Calculated properties

At the hybrid DFT (HSE06) level, TiGe8As7Te20 (space group P1) shows a theoretical band gap of 0.7 eV. According to hybrid DFT (HSE06), Mo3In17FeO36 (space group P1, #1) has a theoretical band gap of 3.3 eV. Experiment gives InTlS2 (C2/c) a band gap of 2.2 eV (indirect). According to HSE06 with spin-orbit coupling, InTlS2-III has a theoretical band gap of 0.8 eV. According to DFT (r2SCAN), TiOF (space group P42/m, #84) has a theoretical band gap of 0.5 eV. At the HSEsol level, Zn2BaO3 (space group Immm, #71) shows a theoretical band gap of 3.2 eV. At the hybrid DFT (HSE06) level, InAuSe2 (space group Fdd2, #43) shows a theoretical band gap of 2.1 eV. According to hybrid DFT (HSE06), HfCu2K2Se4 (space group C2/m, #12) has a theoretical band gap of 0.7 eV. According to hybrid DFT (HSE06), ZnLiKO2 (space group C2/m, #12) has a theoretical band gap of 4.0 eV. At the hybrid DFT (HSE06) level, LaSbO4 (space group P21/c, #14) shows a theoretical band gap of 4.1 eV. In experiments on PbSb2O6 (P-31m), the optical gap is 3.54 eV (taking the edge as indirect, at an unstated temperature, by diffuse reflectance, on a powder). According to hybrid DFT (HSE06), rosiaite (PbSb2O6) has a theoretical band gap of 3.3 eV. According to DFT (r2SCAN), RuSr3LiO6 (space group R-3c, #167) has a theoretical band gap of 1.6 eV. At the DFT (r2SCAN) level, Y2MgCo2 (space group Immm) shows a theoretical band gap of 0.0 eV. At the DFT (r2SCAN) level, aluminate sodalite Al6Ca4O12S shows a theoretical band gap of 4.2 eV. According to HSE06 with spin-orbit coupling, Bi4Te5S (space group R-3m) has a theoretical band gap of 0.2 eV. At the evGW0 level, Tl2SeS (space group Fmmm) shows a theoretical band gap of 1.1 eV. According to DFT (LDA), AlRh6Ti5 (space group Immm, #71) has a theoretical band gap of 0.0 eV. In experiments on ZrBaO3 (Pm-3m), the band gap is 5.0 eV (perovskite, powder, optical spectroscopy). According to r2SCAN+rVV10, cubic ZrBaO3 (space group Pm-3m, #221) has a theoretical band gap of 3.7 eV. At the hybrid DFT (HSE06) level, Rb2GeTeO6 (space group R3, #146) shows a theoretical band gap of 4.6 eV. At the hybrid DFT (HSE06) level, Al5O3N3 (space group Pmm2) shows a theoretical band gap of 5.0 eV. At the r2SCAN+rVV10 level, Sc5Ge3 (space group P63/mcm, #193) shows a theoretical band gap of 0.0 eV. At the DFT (r2SCAN) level, Sn2K4Si3O12 (space group R-3c, #167) shows a theoretical band gap of 3.8 eV. At the hybrid DFT (HSE06) level, cristobalite-type BPO4 shows a theoretical band gap of 9.5 eV. According to HSE06+D3, Ag2ZnSnS4 (space group I-42m) has a theoretical band gap of 1.5 eV. According to DFT (r2SCAN), Al4Fe3Mn2 (space group R-3, #148) (spin-unpolarized) has a theoretical band gap of 0.0 eV. According to hybrid DFT (HSE06), KHoW2O8 (space group C2/c) (remark: 4f levels left out) has a theoretical band gap of 5.2 eV. At the r2SCANh level, Be16Ge15SbAs32 (space group P-4) shows a theoretical band gap of 0.0 eV. According to hybrid DFT (HSE06), NaSi2N3 (space group Cmc21) has a theoretical band gap of 5.8 eV. According to hybrid DFT (HSE06), W2Ag2O7 (space group P-1, #2) has a theoretical band gap of 2.9 eV. According to hybrid DFT (HSE06), CrSb7As24Te48 (space group Cm) has a theoretical band gap of 0.6 eV. According to hybrid DFT (HSE06), ZnRu15C64O64 (space group C2/m) has a theoretical band gap of 2.8 eV. At the DFT (r2SCAN) level, GaIn32Sc15O72 (space group P3, #143) shows a theoretical band gap of 3.0 eV. According to hybrid DFT (HSE06), CeCa2O4 (space group Pbam, #55) has a theoretical band gap of 4.1 eV.